DFT results

Mn3N2 (manganese(II) nitride) (R-3c) / r2SCAN+rVV10 / density of states within about 0.2 eV of the Fermi level 0.681 states/eV per atom / spin polarisation near the Fermi level 43.84 % / largest spin moment on one atom 3.055 μB; vs measured: Mn3N2 (I4/mmm): ordered moment = 3.4 μB (for Mn, 11 K, neutron powder diffraction)
Sc3AuAl2 (P4/mmm), (110) surface, 9.6 Å film / HLE17 / density of states within about 0.2 eV of the Fermi level 1.066 states/eV per atom
SrZnGa2(001) surface (Cmcm), film 10.1 angstroms in thickness / DFT-PBEsol / density of states within about 0.2 eV of the Fermi level 0.655 states/eV per atom
Fe5AlSi4(101) surface (P4/mmm), film 8.1 angstroms in thickness / DFT (r2SCAN) (remark: doubtful: this method may have relaxed the cell to another structure than the given one) / density of states within about 0.2 eV of the Fermi level 0.476 states/eV per atom / spin polarisation near the Fermi level -32.26 % / largest spin moment on one atom 2.826 μB
Hf5TiN5(100) surface (C2/m), film 14.1 angstroms in thickness / DFT-PBEsol / density of states within about 0.2 eV of the Fermi level 0.462 states/eV per atom
NbW2Mo(110) surface (Fm-3m), film 11.2 angstroms in thickness / r2SCAN+SOC / density of states within about 0.2 eV of the Fermi level 0.676 states/eV per atom
Pt (platinum), film, in (10-10) orientation,, approximately 10 Å thick, with Ag on the outermost Pt sites / DFT (r2SCAN) / density of states within about 0.2 eV of the Fermi level 0.649 states/eV per atom
Ta3Nb2C5 (Immm) / optPBE-vdW / density of states within about 0.2 eV of the Fermi level 0.337 states/eV per atom
SrNiSi2(11-20) surface (R3m), film 5.8 angstroms in thickness / mBEEF / density of states within about 0.2 eV of the Fermi level 0.439 states/eV per atom
Sc2TeS(11-20) surface (R3m), film 3.8 angstroms in thickness / WC / density of states within about 0.2 eV of the Fermi level 0.987 states/eV per atom
SrPt2CuGa(100) surface (I-4m2), film 4.2 angstroms in thickness / r2SCAN+SOC / density of states within about 0.2 eV of the Fermi level 0.409 states/eV per atom
MgNb2Ir3 (P4/mmm) / DFT (r2SCAN) / density of states within about 0.2 eV of the Fermi level 0.768 states/eV per atom
Sr4Zn (I4/m) / vdW-DF-cx / density of states within about 0.2 eV of the Fermi level 1.013 states/eV per atom
GeBiTe3 (P2_1/m), ultrathin sheet, layer count 1 / hybrid DFT (HSE06) (remark: doubtful) / density of states within about 0.2 eV of the Fermi level 0.328 states/eV per atom
Ti3In (Fm-3m) / DFT-PBEsol / density of states within about 0.2 eV of the Fermi level 1.364 states/eV per atom / mean Fermi velocity 1.896 10⁵ m/s / spin polarisation near the Fermi level -6.28 % / largest spin moment on one atom 0.975 μB
Ti2AgAl3 (P3m1) / vdW-DF-cx / density of states within about 0.2 eV of the Fermi level 0.709 states/eV per atom